First-principles data

In2ZrF6 in P-3m1; r2SCAN+rVV10 shifted to the HSE06 gap; refractive index perpendicular to the c axis at 589 nm 2.48; real part of the refractive index for E ∥ c at 589 nm 1.71
C8H8N2O4 in No. 2; r2SCAN+rVV10 shifted to the HSE06 gap; n(589 nm) nearly ⊥ bc 1.50; n (λ = 589 nm, E at 47° to c) 1.94; n(589 nm) at 34° from the b axis 2.50
K2MgFeCl6 in C2/m; r2SCAN+U shifted to the HSE06 gap; n (λ = 589 nm, E at 56° to c) 1.73; refractive index along the b axis at 589 nm 1.74; refractive index for 589 nm light polarised at an angle of 12° to the a-axis 1.75
Au7P10I in P-31m; r2SCAN shifted to the HSE06 gap; refractive index perpendicular to the c axis at 589 nm 4.60; real part of the refractive index for E ∥ c at 589 nm 3.79
C12H11NO4 in No. 2; r2SCAN+rVV10 shifted to the HSE06 gap; refractive index for 589 nm light polarised at an angle of 15° to the a-axis 1.59; n(589 nm) at 33° from the b axis 1.79; n (λ = 589 nm, E at 33° to c) 1.94
Pb2BaTe3 in No. 71; r2SCAN+rVV10 shifted to the HSE06 gap; refractive index n_a at 589 nm 4.76; refractive index along the b axis at 589 nm 6.15; real part of the refractive index for E ∥ c at 589 nm 4.53
Na2LaAtO6 in R-3; r2SCAN shifted to the HSE06 gap; refractive index perpendicular to the c axis at 589 nm 2.03; real part of the refractive index for E ∥ c at 589 nm 2.02
PdTeO3 in No. 12; r2SCAN+rVV10 shifted to the HSE06 gap; refractive index n at 589 nm for polarisation normal to (100) 2.27; real part of the refractive index for E ∥ c at 589 nm 2.37; refractive index along the b axis at 589 nm 2.56
MoAc3N5 in No. 140; r2SCAN shifted to the HSE06 gap; refractive index perpendicular to the c axis at 589 nm 2.97; real part of the refractive index for E ∥ c at 589 nm 3.13
ordered In0.5Ga1.5O3 in No. 2; r2SCAN shifted to the HSE06 gap; n(589 nm) at 22° from the b axis 1.90; n (λ = 589 nm, E at 38° to c) 1.91; refractive index n_a at 589 nm 1.93
LiBrO3 in No. 4; r2SCAN+rVV10 shifted to the HSE06 gap; index of refraction at 589 nm almost perpendicular to the ab-plane 1.56; refractive index along the b axis at 589 nm 1.77; refractive index for 589 nm light polarised at an angle of 9° to the a-axis 1.81
AuNaS4O14 in No. 14; r2SCAN shifted to the HSE06 gap; n (λ = 589 nm, E at 53° to c) 1.60; refractive index along the b axis at 589 nm 1.78; refractive index for 589 nm light polarised at an angle of 29° to the a-axis 1.81
CaY2S4 in Cmcm; r2SCAN shifted to the HSE06 gap; refractive index n_a at 589 nm 2.51; refractive index along the b axis at 589 nm 2.50; real part of the refractive index for E ∥ c at 589 nm 2.44
InSeF in No. 12; r2SCAN+rVV10 shifted to the HSE06 gap; n (λ = 589 nm, E at 24° to c) 2.24; refractive index along the b axis at 589 nm 2.56; refractive index for 589 nm light polarised at an angle of 47° to the a-axis 2.63
Re2Cs3OCl10 in No. 139; r2SCAN+rVV10 shifted to the HSE06 gap; refractive index perpendicular to the c axis at 589 nm 1.92; real part of the refractive index for E ∥ c at 589 nm 2.48
Ba3GeO5 in No. 160; r2SCAN shifted to the HSE06 gap; refractive index perpendicular to the c axis at 589 nm 1.85; real part of the refractive index for E ∥ c at 589 nm 1.84; vs experiment: Ba3GeO5 (tetragonal): refractive index = 1.91 (at 589 nm, greatest principal value)
NaSrLaF6 in P3; r2SCAN shifted to the HSE06 gap; refractive index perpendicular to the c axis at 589 nm 1.50; real part of the refractive index for E ∥ c at 589 nm 1.51
Sb2OS2 (antimony oxysulfide) in No. 36; r2SCAN+rVV10 shifted to the HSE06 gap; refractive index n_a at 589 nm 4.44; refractive index along the b axis at 589 nm 4.16; real part of the refractive index for E ∥ c at 589 nm 3.56; vs experiment: Sb2OS2 (kermesite, P-1): refractive index = 2.75 (at 589 nm, anisotropic crystal)
Ga5CuSe8 in No. 111; r2SCAN shifted to the HSE06 gap; refractive index perpendicular to the c axis at 589 nm 2.90; real part of the refractive index for E ∥ c at 589 nm 3.10; vs experiment: refractive index = 2.62 (polycrystal, 295 K, Cauchy fit to ellipsometric refractive index), refractive index = 2.67 (polycrystal, at 1550 nm, 295 K, spectroscopic ellipsometry at 0.8 eV)
LuCrO3 in Pnma; r2SCAN+U shifted to the HSE06 gap; refractive index n_a at 589 nm 2.18; refractive index along the b axis at 589 nm 2.14; real part of the refractive index for E ∥ c at 589 nm 2.16
FeCs2Te2 in No. 72; r2SCAN+rVV10 shifted to the HSE06 gap; refractive index n_a at 589 nm 2.14; refractive index along the b axis at 589 nm 2.16; real part of the refractive index for E ∥ c at 589 nm 3.06
MoSe2Cl12 in No. 43; r2SCAN+U+rVV10 shifted to the HSE06 gap; refractive index n_a at 589 nm 2.44; refractive index along the b axis at 589 nm 2.40; real part of the refractive index for E ∥ c at 589 nm 2.52
SnMnLi2O4 in No. 119; r2SCAN+U shifted to the HSE06 gap; refractive index perpendicular to the c axis at 589 nm 1.97; real part of the refractive index for E ∥ c at 589 nm 2.01
GdRaF5 in No. 15; r2SCAN shifted to the HSE06 gap; refractive index for 589 nm light polarised at an angle of 33° to the a-axis 1.55; n (λ = 589 nm, E at 36° to c) 1.56; refractive index along the b axis at 589 nm 1.56
UNa2GeTe4 in No. 10; r2SCAN+rVV10 shifted to the HSE06 gap; refractive index n for 589 nm light polarised normal to (001) 2.96; refractive index n_a at 589 nm 3.59; refractive index along the b axis at 589 nm 3.90
Ga2CaAs2 in No. 166; r2SCAN shifted to the HSE06 gap; refractive index perpendicular to the c axis at 589 nm 4.00; real part of the refractive index for E ∥ c at 589 nm 4.09
CeLi2NaBr6 in No. 146; r2SCAN+U shifted to the HSE06 gap; refractive index perpendicular to the c axis at 589 nm 1.72; real part of the refractive index for E ∥ c at 589 nm 1.71
ordered CeBr0.5Cl2.5 in No. 6; r2SCAN+U shifted to the HSE06 gap; refractive index n_a at 589 nm 1.82; refractive index n for 589 nm light polarised normal to (001) 1.83; refractive index along the b axis at 589 nm 1.87
NaBa3US6 in R-3c; r2SCAN+rVV10 shifted to the HSE06 gap; refractive index perpendicular to the c axis at 589 nm 2.35; real part of the refractive index for E ∥ c at 589 nm 2.32
UY3Na4Te8 in No. 166; r2SCAN+rVV10 shifted to the HSE06 gap; refractive index perpendicular to the c axis at 589 nm 2.60; real part of the refractive index for E ∥ c at 589 nm 2.50
AgCd2P2O8 in No. 2; r2SCAN shifted to the HSE06 gap; n (λ = 589 nm, E at 19° to c) 1.75; n(589 nm) at 19° from the b axis 2.08; refractive index for 589 nm light polarised at an angle of 36° to the a-axis 2.14
CrHCl4 in No. 15; r2SCAN+U+rVV10 shifted to the HSE06 gap; refractive index along the b axis at 589 nm 1.82; n (λ = 589 nm, E at 33° to c) 1.86; refractive index for 589 nm light polarised at an angle of 37° to the a-axis 1.96